filled skutterudite Ru4PrP12 was studied in HSE (remark: 4f moments left out), where its net magnetic moment equals 0.0 μB/atom.

Within rev-vdW-DF2, TiB (Pnma) is found to have a net magnetic moment of 0.0 μB/atom.

tetragonal ZnEu2Ge2OS6 (P-421m, No. 113) was studied in RPBE (remark: in its own antiferromagnetic order), where its net magnetic moment equals 0.0 μB/atom.

Within vdW-DF2, C15 V2Hf is found to have a net magnetic moment of 0.0 μB/atom.

LiCuVO4 (Imma) was studied in r2SCAN+rVV10 (remark: in its own antiferromagnetic order), where its net magnetic moment equals 0.0 μB/atom. Experiment gives LiCuVO4 (Imma) a saturation moment per atom of 0.1643 μB (single crystal, in a saturating field, along c, 1.3 K, pulsed-field magnetisation).

hexagonal Co3LuB2 (P6/mmm, No. 191) was studied in r2SCAN0, where its net magnetic moment equals 0.2 μB/atom.

Within vdW-DF3-opt2, hcp Tb (remark: 4f moments left out) is found to have a net magnetic moment of 0.0 μB/atom. Experimentally, it has a saturation moment per atom of 9.3 μB (hcp).

Mn15Si26 (I-42d) was studied in HSE06+D3, where its net magnetic moment equals 0.0 μB/atom.

Within DFT-LDA, triclinic K2Mn(SO4)2·2H2O (P-1, No. 2) (remark: in its own antiferromagnetic order) is found to have a net magnetic moment of 0.0 μB/atom.

cubic Heusler GaMnNi2 was studied in r2SCAN+D3, where its net magnetic moment equals 1.2 μB/atom. In the lab, it shows a saturation moment per atom of 1.05 μB.

Within B3LYP, monoclinic MoOCl2 (C2/m, No. 12) (remark: it relaxed far from the starting structure; in its own antiferromagnetic order) is found to have a net magnetic moment of 0.0 μB/atom.

Within optB86b-vdW, tetragonal V5Ge3 (I4/mcm, No. 140) is found to have a net magnetic moment of 0.0 μB/atom.

trigonal Nb2Mn4O9 (P-3c1, No. 165) was studied in r2SCAN+D3 (remark: D3 may have made this false; in its own antiferromagnetic order), where its net magnetic moment equals 0.0 μB/atom.

Within rVV10, delafossite CrCuO2 (remark: in its own antiferromagnetic order) is found to have a net magnetic moment of 0.0 μB/atom.

tetragonal FeGe2 (I4/mcm, No. 140) was studied in HSE06+D3 (remark: in its own antiferromagnetic order), where its net magnetic moment equals 0.0 μB/atom.

MoPt2-type VPt2 (Immm) was studied in r2SCAN+D4 (remark: in its own antiferromagnetic order), where its net magnetic moment equals 0.0 μB/atom.

Within HSE06+D3, cubic GdB6 (Pm-3m, No. 221) (remark: in its own antiferromagnetic order) is found to have a net magnetic moment of 0.0 μB/atom.

Within revPBE+D3, cubic Rh3Ce (Pm-3m, No. 221) is found to have a net magnetic moment of 0.0 μB/atom.

α-AlCe3 was studied in revTPSS, where its net magnetic moment equals 0.2 μB/atom.

Within DFT-LDA, MgZn2-type Mn2Hf is found to have a net magnetic moment of 0.0 μB/atom.

Within PBE0, YCrO4 (I41/amd) (remark: in its own antiferromagnetic order) is found to have a net magnetic moment of 0.0 μB/atom.

delta-TiH2 was studied in HSE06+D3, where its net magnetic moment equals 0.1 μB/atom.

Within r2SCAN+rVV10, L12 TaRh3 (Pm-3m) is found to have a net magnetic moment of 0.0 μB/atom.

EuCd2P2 (P-3m1) was studied in GGA-PBE, where its net magnetic moment equals 1.4 μB/atom. In experiments on it, the saturation moment per atom is 1.38 μB (trigonal CaAl2Si2-type, 1.8 K, magnetometry).